Calculated properties

Cs2CaVF6 (cesium calcium vanadium fluoride) (Fm-3m) | r2SCAN | atomic volume: 16.9 Å^3/atom
LiOH (P1) | r2SCAN+rVV10 | atomic volume: 7.6 Å^3/atom [experiment: LiOH (P4/nmm): volume 9.08 Å³/atom (diffraction)]
Li4Ca3SnBi2 intermetallic (I4mm) | r2SCAN+rVV10 | atomic volume: 24.5 Å^3/atom
RbBe2F5 (rubidium beryllium fluoride) (R3) | r2SCAN+rVV10 | atomic volume: 13.5 Å^3/atom [experiment: RbBe2F5 (P1): volume 14.31 Å³/atom (diffraction)]
monoclinic CaSi2O5 | PBE | atomic volume: 10.4 Å^3/atom [experiment: volume 10.00 Å³/atom (diffraction)]
Ca2BeOsN4 (calcium beryllium osmium nitride) (I-4), no spin | r2SCAN+rVV10 | atomic volume: 12.2 Å^3/atom
Zr3Pd4Cd intermetallic (Im-3m) | r2SCAN | atomic volume: 18.2 Å^3/atom
Cs2RaBaBr6 (cesium radium barium bromide) (Fm-3m) | r2SCAN+rVV10 | atomic volume: 50.0 Å^3/atom
TiAs2Se2S3 (C2) | vdW-DF-cx | atomic volume: 22.0 Å^3/atom
Hf3Cu4Ge2 (hafnium copper germanide) (P-62m) | r2SCAN | atomic volume: 15.4 Å^3/atom
Sr2FeOsO6 (strontium iron osmium oxide) (P4/m) | r2SCAN+U | atomic volume: 12.2 Å^3/atom
Ba2MgMoO6 (barium magnesium molybdenum oxide) (Fm-3m) | r2SCAN+rVV10 | atomic volume: 13.1 Å^3/atom
Mg3V5O8 (C222) | r2SCAN+U | atomic volume: 9.8 Å^3/atom
CdFe2O4 spinel ferrite | r2SCAN | atomic volume: 11.8 Å^3/atom
MoNi6Rh2 (Immm) | PBE | atomic volume: 12.1 Å^3/atom
Mn3Zn intermetallic (P4/mmm) | r2SCAN | atomic volume: 14.5 Å^3/atom
ScPtP (scandium platinum phosphide) (P63/mmc) | r2SCAN | atomic volume: 17.0 Å^3/atom
CsFeF6 (cesium iron fluoride) (R-3) | r2SCAN | atomic volume: 16.6 Å^3/atom
AsCl9 (C2/c) | r2SCAN+D4 | atomic volume: 30.7 Å^3/atom
Na2RuF6 (P-31m) | r2SCAN | atomic volume: 13.1 Å^3/atom
TiFe5Si2 (titanium iron silicide) (P4/mmm) | r2SCAN | atomic volume: 10.9 Å^3/atom
CsFeRu2O8 (cesium iron ruthenium oxide) (C2/m) | r2SCAN+U | atomic volume: 17.3 Å^3/atom
defect chalcopyrite CdAl2Te4 | r2SCAN+rVV10 | atomic volume: 32.3 Å^3/atom
La2CuTcO6 (lanthanum copper technetium oxide) (P21/c) | r2SCAN | atomic volume: 12.6 Å^3/atom
LaIr2B2 (P4/nmm) | r2SCAN | atomic volume: 15.6 Å^3/atom
MnTh3Sb3N3 (P4/nmm) | r2SCAN | atomic volume: 22.7 Å^3/atom
MgCo2Sn intermetallic (Fm-3m) | r2SCAN | atomic volume: 14.4 Å^3/atom
CeTa2O6 (cerium tantalum oxide) (C2/m) | PBE | atomic volume: 14.3 Å^3/atom
K4Ag3O4 (potassium silver oxide) (I4/mmm) | r2SCAN | atomic volume: 22.2 Å^3/atom
Ti3Fe4Ge4 (titanium iron germanide) (Immm) | r2SCAN | atomic volume: 14.4 Å^3/atom
Ba2Cu2NiS4 (barium copper nickel sulfide) (Fddd) | r2SCAN+rVV10 | atomic volume: 21.2 Å^3/atom
Cs5GdS4 (cesium gadolinium sulfide) (I-4) | PBE | atomic volume: 43.4 Å^3/atom